{"formula": "otavite (cadmium carbonate)", "xc": "LAK", "bulk modulus [GPa]": 108, "experimental value": "bulk modulus 97 GPa"}
{"formula": "NiSO4·H2O", "sg": "C2/c", "xc": "revTPSS, Reuss's bound, as under hydrostatic pressure", "bulk modulus [GPa]": 57, "experimental value": "bulk modulus 60 GPa (monoclinic kieserite type (alpha), high-pressure crystallography)"}
{"formula": "pyrochlore yttrium dititanate", "xc": "r2SCAN+rVV10", "bulk modulus [GPa]": 208, "experimental value": "bulk modulus 170.7 GPa (single crystal, resonant ultrasound spectroscopy)"}
{"formula": "mcconnellite (cuprous chromite)", "xc": "AM05, Reuss's bound, as under hydrostatic pressure", "bulk modulus [GPa]": 124, "experimental value": "bulk modulus 156 GPa (delafossite, powder, 298 K, 3rd-order Birch-Murnaghan fit, high-pressure XRD)"}